First-principles data

DFT-PBEsol gives triclinic Cu4Sn2Se3STe2 (P1, triclinic) a lowest optical phonon at the zone centre (negative if imaginary) of 33.50 cm⁻¹.
N12 gives tetragonal VGeP (I4mm, tetragonal) an elastic constant C13 of 97.02 GPa, an elastic constant C33 of 261.4 GPa, an elastic constant C44 of 145.1 GPa, a Poisson's ratio (Hill average) of 0.191, a longitudinal speed of sound in a polycrystal of 7.303 km/s and a transverse speed of sound in a polycrystal of 4.513 km/s.
DFT (r2SCAN) gives tetragonal NbAg2Au (I4/mmm, tetragonal) a volume of 17.2 Å³/atom.
DFT-PBEsol predicts that orthorhombic WSi2C3 (Imm2, orthorhombic) (uniaxially strained by +0.75% along [001]) has a volume of 11.2 Å³/atom.
hybrid DFT (HSE06) predicts that cubic Ta2WAl (Fm-3m, cubic) has a calculated band gap of 0.00 eV.
DFT-PBEsol predicts that cubic indium nitride (biaxially strained by +1.2% in the (001) plane) has a lowest optical phonon at the zone centre (negative if imaginary) of 437.6 cm⁻¹, a mean lattice thermal conductivity at 300 K of 114.4 W/(m K), a lattice thermal conductivity across the c axis at 300 K of 115.0 W/(m K), a lattice thermal conductivity along the c axis at 300 K of 113.1 W/(m K) and a mean lattice thermal conductivity at 300 K with a single isotope of each element of 115.9 W/(m K). Experimentally, unstrained InN (P63mc) has a thermal conductivity of 120 W/(m K) (295 K) and a thermal conductivity of 1.2 W/(cm K).
optB86b-vdW gives tetragonal Fr2CuF5 (P4/mmm, tetragonal) a net magnetic moment of 0.11 μB/atom.
HSE06+BSE gives K2PbSe2O8 (R-3m) (-2.4% biaxial strain in the (11-20) plane) a binding energy of the lowest direct exciton of 1.503 eV, an energy of the lowest bright exciton of 4.859 eV and a refractive index at 589 nm with excitons of 1.947.
DFT (LDA) predicts that rock-salt niobium carbide (Fm-3m, cubic) (biaxially strained by +2% in the (110) plane, cell otherwise fixed) has a density of states within about 0.2 eV of the Fermi level of 0.381 states/eV per atom, a mean Fermi velocity of 7.742 10⁵ m/s, a Drude plasma energy (mean over directions) of 7.221 eV, a resistivity times mean free path, ρλ (mean over directions) of 7.422 10⁻¹⁶ Ω m², an energy relative to the unstrained cell of 20.52 meV/atom and a mean in-plane stress, positive in tension of 14.31 GPa.
LDA+SOC predicts that trigonal Sc2YAlN4 (P3m1, trigonal) has a bulk modulus of 153 GPa.
RPA@r2SCAN gives rhombohedral KHCl2 (R-3m, rhombohedral) a formation energy of -1.35 eV/atom.
PET-OMAD-S (machine-learned potential) predicts that cubic NbTiMo2 (F-43m, cubic) has a bulk modulus of 188 GPa.
DFT (r2SCAN) predicts that orthorhombic V4WFe (Cmmm, orthorhombic) has a lowest optical phonon at the zone centre (negative if imaginary) of 179.0 cm⁻¹.
hybrid DFT (HSE06) gives tetragonal NaLiSe (P4/nmm, tetragonal) a calculated band gap of 3.41 eV.
r2SCAN+SOC gives orthorhombic Ru2RhNiAl4 (Pmm2, orthorhombic) a density of states within about 0.2 eV of the Fermi level of 0.210 states/eV per atom.
DFT (r2SCAN) gives monoclinic YLu3O8 (Cm, monoclinic) a formation energy of -3.21 eV/atom.
DFT-PBEsol gives Ta2NbRu2Cu (P4mm) a density of states within about 0.2 eV of the Fermi level of 0.757 states/eV per atom, a shear modulus (Hill average) of 71.35 GPa, a Young's modulus (Hill average) of 194.1 GPa, an elastic constant C11 of 355.3 GPa, an elastic constant C12 of 169.9 GPa and an elastic constant C13 of 197.7 GPa.
rVV10+U predicts that Cu2Al2SSe3 (C2) has a mean electron effective mass of 0.14 m_e.
PBEsol+D3(BJ) gives GeSe2 (C222) a volume of 23.7 Å³/atom.
DFT (r2SCAN) gives tetragonal Hf4TaW3Si4 (I-42m, tetragonal) (remark: without LO-TO splitting) a highest zone-center phonon frequency of 376 cm-1.
rev-vdW-DF2 predicts that cubic TaCu3 (Pm-3m, cubic) (constrained to the TaCo3 lattice) has a calculated band gap of 0.00 eV.
optPBE-vdW predicts that orthorhombic InGaAl2P4 (Amm2, orthorhombic) has a formation energy of -0.51 eV/atom.
MACE-MPA-0 (machine-learned potential) predicts that orthorhombic Ru3NiAl4 (Pmmm, orthorhombic) has a volume of 13.2 Å³/atom.
rSCAN predicts that monoclinic Sn3O4 (tritin tetroxide) (P2_1/c, monoclinic) (biaxially strained by +2.4% in the (100) plane) has a calculated smallest direct gap of 2.568 eV.
PET-MAD-S 1.6 (machine-learned potential) predicts that tetragonal BaIn2Ga2 (I4/mmm, tetragonal) (biaxially strained by +2.4% in the (110) plane) (remark: without LO-TO splitting) has a highest zone-center phonon frequency of 185 cm-1.
optPBE-vdW predicts that CdHg3Te4 (I-42m) has a volume of 37.2 Å³/atom.
HSEsol gives orthorhombic Zr3C (Immm, orthorhombic) a lowest optical phonon at the zone centre (negative if imaginary) of 155.0 cm⁻¹.
DFT (r2SCAN) predicts that hexagonal Y4C2SSe (P-6m2, hexagonal) has a volume of 19.8 Å³/atom.
DFT-PBEsol predicts that cubic Pd2AgSn (Fm-3m, cubic) has a density of states within about 0.2 eV of the Fermi level of 0.382 states/eV per atom, a mean Fermi velocity of 9.397 10⁵ m/s, a shear modulus (Hill average) of 24.51 GPa, a Young's modulus (Hill average) of 69.88 GPa, an elastic constant C11 of 158.6 GPa and an elastic constant C12 of 154.6 GPa.
hybrid DFT (HSE06) gives ScAlN2 (C2/m) a calculated smallest direct gap of 2.839 eV.
DFT (r2SCAN) predicts that cubic Os3Al (Fm-3m, cubic) has a lowest optical phonon at the zone centre (negative if imaginary) of 163.8 cm⁻¹.
r2SCAN+D3(BJ)-ATM gives trigonal SrInO6I (P312, trigonal) a mean electron effective mass of 0.49 m_e.